We ran PBE+U on SrV2CrO7 in Pmmn and found that its largest local magnetic moment (spin contribution) is 2.180 Bohr magnetons.
When Na3ZnYSe4 in P-43m is calculated with r²SCAN, the heat of formation is -1.2 eV per atom.
When rhombohedral Nb₅CN₄ in R-3m (at 9 GPa) is calculated with revTPSS, the calculated band gap is 0.0 eV.
When trigonal HfVS₄ (hafnium vanadium sulfide) in P-3m1 (-1% biaxial strain in the (0001) plane) is calculated with PBE+D3(BJ), the net spin moment is 0.2 μB per atom.
When monoclinic TaNb₃V₂C₃ (tantalum niobium vanadium carbide) in Cm (+6.75% shear strain between [001] and [010]) is calculated with PBEsol, the mean nearest-neighbor separation is 2.077 angstrom, the shortest bond length from Nb to its first coordination sphere is 2.126 angstrom and the first-shell Nb bond distance (max.) is 2.222 angstrom.
We ran PET-MAD-S 1.6 (machine-learned potential) on tetragonal ordered Ta₀.₅Nb₀.₅Ru₃ in P4/mmm (+1.6% biaxial strain in the (001) plane, other dimensions held) and found that its E(ε) − E(0) is 11.37 meV per atom and its avg. in-plane stress (+ = tension) is 7.595 GPa.
In the lab, BAs (F-43m) shows a volume of 13.63 Å³/atom (diffraction). We ran revPBE+D3 on wurtzite BAs in P63mc and found that its V/N is 14 Å³/atom.
We ran PET-MAD-S 1.6 (machine-learned potential) on cubic Li₂CuAs (lithium copper arsenide) in Fm-3m (remark: doubtful: the cell is unstable against strain in DFT) and found that its single-crystal elastic constant C11 is 32.77 GPa, its single-crystal elastic constant C12 is 62.41 GPa and its single-crystal elastic constant C44 is 65.12 GPa.
When cubic SrTiO₃ in Pm-3m (-4.5% biaxial strain in the (001) plane) is calculated with LAK, the E(ε) − E(0) is 70.47 meV per atom and the avg. in-plane stress (+ = tension) is -22.56 GPa.
We ran PBE on trigonal VMo₃Se₅Te₃ in P3m1 and found that its largest local magnetic moment (spin contribution) is 1.194 Bohr magnetons.
When rhombohedral Ni₃TeP₃Cl₃ in R3 is calculated with PBE+D3(BJ), the average DOS within approximately ±0.2 eV of the Fermi level is 0.647 states/eV per atom.
We ran PBEsol on zinc-blende Si₀.₅Ge₀.₅ in F-43m (+2% uniaxial strain along [111], other dimensions held) and found that its lowest optical phonon frequency at Γ (imaginary shown as negative) is 396.4 cm^-1.
We ran PET-OMat-S (machine-learned potential) on cubic Y-Zr-Pt compound YZrPt₄ in F-43m (at 15 GPa) and found that its V/N is 17 Å³/atom.
We ran PBEsol on monoclinic ordered Ge₀.₅Sn₀.₅O₂ in C2 (remark: doubtful) and found that its hole effective mass (harmonic mean over directions) is 5.033 m_0.
We ran MACE-MPA-0 (machine-learned potential) on tetragonal CuZn₂O₃ (copper zinc oxide) in I-4m2 and found that its arithmetic mean of the Voigt and Reuss shear moduli is 25.70 GPa, its polycrystalline Young's modulus (Hill) is 71.96 GPa, its single-crystal elastic constant C11 is 172.6 GPa, its single-crystal elastic constant C12 is 73.96 GPa, its single-crystal elastic constant C13 is 112.5 GPa and its single-crystal elastic constant C33 is 134.7 GPa.
When monoclinic In₂AlSb₃ (indium aluminum antimonide) in Cm (Cm order with 44% unlike pairs) is calculated with revTPSS (remark: doubtful: it includes the strain energy of another functional's geometry), the heat of formation is 0.0 eV per atom.